r²SCAN+rVV10 predicts that CmPS3 [P212121] has a largest atomic magnetic moment of 6.69 Bohr magnetons, a spontaneous magnetization of 0.00 T and an E(lowest non-FM order) − E(FM) of -2 meV per magnetic atom.
r²SCAN+rVV10 gives Fe2TiGa [Fm-3m] (remark: the magnetic order is undecided) a largest atomic magnetic moment of 2.51 Bohr magnetons, a spontaneous magnetization of 0.80 T, a spin polarization ratio at the Fermi energy (absolute value) of 67 % and an E(lowest non-FM order) − E(FM) of -15 meV per magnetic atom.
r²SCAN gives PrZn3MnN4 [P2/m] (remark: 4f moments left out) a largest atomic magnetic moment of 3.37 Bohr magnetons, a spontaneous magnetization of 0.00 T, a spin polarization ratio at the Fermi energy (absolute value) of 0.00 % and an E(lowest non-FM order) − E(FM) of -90 meV per magnetic atom.
r²SCAN gives BaCr2As2 [I4/mmm] a largest atomic magnetic moment of 3.17 Bohr magnetons, a spontaneous magnetization of 0.00 T, a spin polarization ratio at the Fermi energy (absolute value) of 0.00 % and an E(lowest non-FM order) − E(FM) of -134 meV per magnetic atom. Experimentally, it has an ordered moment of 1.88 μB (for Cr, at 2 K, by neutron diffraction, on a powder).